First-principles data

Task: estimate the DFT-r2SCAN result for CuF3H4N (space group I4/mcm, #140).
Answer: crystallographic density D_x 3.42 g/cm^3, cohesive energy of the solid 3.54 eV atom⁻¹ and electronic DOS g(E_F) 0.105 per eV per atom

Q: What does DFT-HSE06 give for Sr2CaGeI2 (space group C2/m)?
A: The calculated minimum direct band gap is 1.15 eV.

Q: What does DFT-HSE06 give for CuSb3Sn2 (space group Cc, #9)?
A: The calculated bandgap is 0.0 eV.

Task: estimate the DFT-r2SCAN result for the (211) surface of YCu3V4O12 (space group Im-3).
Answer: specific surface energy 1.1 J/m²

Task: estimate the r2SCAN+rVV10 result for HgO4W (space group Pca2_1, #29).
Answer: bulk modulus B_0 52 GPa
As measured, HgO4W (C2/c) has a bulk modulus of 72.7 GPa (powder, high-pressure X-ray diffraction to 16 GPa).

Q: What does r2SCANh give for O13Sr5V3 (space group P6_3/m, #176)?
A: The max. atomic moment is 0.90 μ_B, the saturation magnetization is 0.00 T and the energy change from FM to the most stable non-FM ordering is -6 meV per magnetic atom.

Q: What does DFT-r2SCAN give for the (032) surface of Ba7HgO28Sr6 (space group P-1, #2)?
A: The valence band maximum below the vacuum level is 4.5 eV.

Task: estimate the DFT-r2SCAN result for Na5Nd4Au(BO3)6 (space group Cm).
Answer: ΔH_f -2.7 eV atom⁻¹

Task: estimate the RPBE result for AlGa2Ni2 (space group P-3m1, #164) (slab: large) (remark: −0.24 eV and −0.25 eV on other faces).
Answer: E_ads(H) from RPBE 0.06 eV

Q: What does DFT-r2SCAN give for K3PoSc3Se5 (space group P2_1/m, #11)?
A: The crystallographic density D_x is 4.31 g/cm^3, the formation energy ΔE_cp relative to the most competing phases is 14 meV atom⁻¹ and the cohesive energy of the solid is 4.21 eV atom⁻¹.

Q: What does DFT-r2SCAN give for the (010) surface of CoH3Zr (space group Cmcm, #63) (slab: large)?
A: The E_ads(H) from r2SCAN is 0.02 eV.

Task: estimate the DFT-r2SCAN result for TiVGe (space group P4/nmm) (remark: the magnetic order is undecided).
Answer: max. atomic moment 0.46 μ_B, saturation magnetization 0.00 T, unsigned degree of spin polarisation at E_F 0.00 % and energy change from FM to the most stable non-FM ordering -3 meV per magnetic atom